Calculated properties

## m-hafnium oxide, (001)-oriented surface, 5.2 Å thick film
HSE06@PBE results
ionization potential: 8.35 eV

## zinc-blende gallium nitride (F4̄3m, cubic), (110)-oriented surface, 9.5 Å thick film
GGA-PBEsol results
ionization potential: 5.85 eV
lab value: GaN (P63mc): ionisation energy = 7.5 eV (p-type; sum of electron affinity and band gap)

## rhombohedral BiSbI₆ (R3, rhombohedral), 2D sheet, 3L
r²SCAN+D3(BJ) results
ionization potential: 6.33 eV

## lonsdaleite (carbon) (P6₃/mmc, hexagonal), (101̄1)-oriented surface, 8.7 Å layer with hydrogen surface passivation
PBE0@PBE results
ionization potential: 4.22 eV

## Ruddlesden-Popper Ba2SnO4 (I4/mmm), (001) surface, 19.9 Å film
HSE06@PBE results
ionization potential: 5.03 eV

## trigonal InGaAs₂ (P3m1, trigonal), (112̄0)-oriented surface, 10.4 Å thick film
r²SCAN0 results
ionization potential: 5.90 eV

## wurtzite aluminum phosphide, (101̄0)-oriented surface, 10.1 Å thick film
r²SCAN results
ionization potential: 5.96 eV

## alpha-germanium selenide, 2D sheet, 1 layer thick
LDA results
ionization potential: 4.38 eV
lab value: GeSe (orthorhombic (GeS-type, Pnma)): ionisation energy = 5.47 eV (photoemission)

## tetragonal GeSi₅ (I4̄m2, tetragonal), (100)-oriented surface, 5.8 Å layer with hydrogen surface passivation
HSE06@PBE results
ionization potential: 5.19 eV

## rhombohedral TaSiC₂ (R3m, rhombohedral), (112̄0)-oriented surface, 6.4 Å thick film
GGA-PBE results
ionization potential: 4.00 eV

## WSSe, sheet
rSCAN results
remark: doubtful
ionization potential: 6.03 eV

## GeSb2Se2Te2 (R3m), sheet, 1 layer
r²SCANh results
remark: doubtful
ionization potential: 4.64 eV

## rock-salt lithium chloride (Fm3̄m, cubic), (110)-oriented surface, 3.6 Å thick film
GGA-PBEsol results
ionization potential: 6.99 eV

## monoclinic SiGe₂N₄ (P2₁/m, monoclinic), (010)-oriented surface, 6.0 Å thick film
LDA results
ionization potential: 6.49 eV

## Cu2S (P43212), (001) surface, 13.0 Å film
r²SCAN results
ionization potential: 4.59 eV

## rhombohedral BiSbTe₃ (R3m, rhombohedral), 2D sheet, 1 layer thick
LDA results
ionization potential: 5.28 eV

## Bi₄Te₃Se₃, 2D sheet
RPBE+D3 results
ionization potential: 5.56 eV

## Ta2O5 (Cmmm), (010) surface, 13.0 Å film
HSE06@PBE results
ionization potential: 6.82 eV

## rock-salt KCl (Fm-3m), (001) surface, 9.4 Å film
PBE+D3 results
ionization potential: 6.24 eV
lab value: KCl (Fm-3m): ionisation energy = 8.6 eV (slow-electron absorption)

## tetragonal ScAlN₂ (P4/mmm, tetragonal), (110)-oriented surface, 4.3 Å thick film
r²SCAN results
ionization potential: 3.59 eV

## monoclinic GeSiO₄ (Cc, monoclinic), (010)-oriented surface, 13.3 Å thick film
GGA-PBE results
ionization potential: 6.79 eV

## gallium antimonide (GaSb), (110)-oriented surface, 6.6 Å thick film
PBE+D3(BJ) results
ionization potential: 4.57 eV
lab value: ionisation energy = 4.76 eV (single crystal, (110) face, photoelectric threshold)

## antifluorite Li2S (Fm-3m), (110) surface, 4.0 Å film
GGA-PBE results
ionization potential: 5.24 eV

## trigonal GeSiCSn (P3m1, trigonal), (112̄0)-oriented surface, 3.7 Å thick film
GGA-PBE results
ionization potential: 4.73 eV